We ran DFT (r2SCAN) on GaSc₅N₆ (space group #12) and found that its V/N is 11.1 A^3/atom. We ran PBE+D3(BJ) on PtZrSe₄ (space group #164) and found that its V/N is 22.2 A^3/atom. We ran GFN1-xTB (tight binding) on ordered In₀.₈Al₀.₂N (space group #12) (under biaxial strain of -1% in the (001) plane) and found that its V/N is 13.4 A^3/atom. We ran DFT (PBEsol) on wurtzite AlN (space group P63mc) (+1% uniaxial strain along [0001]) and found that its V/N is 10.5 A^3/atom. In experiments on unstrained AlN (P63mc), the volume is 10.43 Å³/atom (diffraction). When CuLaPCl (space group #160) is calculated with revPBE, the V/N is 33.5 A^3/atom. When GeSi3O8 (space group P3) (at 3 GPa) is calculated with rigid-ion Morse (force field), the V/N is 16.2 A^3/atom. We ran DFT (PBEsol) on ordered Ge₂.₅Si₀.₅N₄ (space group #6) (under biaxial strain of -3.6% in the (001) plane) and found that its V/N is 11.5 A^3/atom. When NiZrHfGe₄ (space group #63) is calculated with DFT (PBE), the V/N is 17.1 A^3/atom.